DFT results

InGaAl₂O₆ [R3, #146] by SevenNet-l3i5 (machine-learned potential) => elastic constant C44 77.10 GPa, Poisson's ratio (Hill) 0.296, aggregate compressional wave velocity VP 7.575 km s⁻¹, polycrystalline shear wave velocity 4.078 km s⁻¹, Debye temperature (elastic) 627.0 K
LiBiZr₂O₆ [R3, #146] by HSE06@PBE => calculated band-gap energy 4.32 eV
HfWSi4 [F222] by PBE => density of states at the Fermi energy 0.279 states/eV per atom
2H-CuGaO2 [P63/mmc] by HSE06 => calculated minimum direct energy gap 3.826 eV; vs experiment: CuGaO2 (Pna21): band gap 1.47 eV (powder, diffuse reflectance absorption edge)
CdSnO2 [P21/m] by r²SCAN (remark: doubtful: it includes the strain energy of another functional's geometry) => heat of formation -1.27 eV per atom
LiPF6 [R-3], +3% biaxial strain in the (0001) plane by PBEsol => calculated band-gap energy 7.46 eV
NaLiNb2O6 [R3] by HSE06@PBE => calculated band-gap energy 5.97 eV
GeSi₄C₄Sn [P3m1, #156], +1.5% biaxial strain in the (0001) plane by GFN1-xTB (tight binding) => average DOS within approximately ±0.2 eV of the Fermi level 0.327 states/eV per atom, strain energy Es 6.939 meV atom⁻¹, mean biaxial stress (tension positive) 5.144 GPa